* BaAu5 (P6/mmm): r2SCAN volume per atom 22.2 A^3/atom [observed: volume = 21.23 Å³/atom (diffraction)]
* Sc8RhSn2 (Immm): r2SCAN volume per atom 22.3 A^3/atom
* LaRhHg (Cmcm): r2SCAN volume per atom 23.5 A^3/atom
* Cs₂Ho₂PaS₆ (C2/m): r²SCAN+rVV10 volume per atom 31.0 A^3/atom